## columbite-type stannic oxide
PBEsol results
remark: doubtful
nearest-neighbor distance averaged over all atoms: 2.038 Å
cell length c: 5.240 Å
mean distance between the tin site and the 7 closest atoms: 2.238 Å
observed: a = 4.714, b = 5.727, c = 5.214 Å (powder, X-ray diffraction, on the paper's own axes)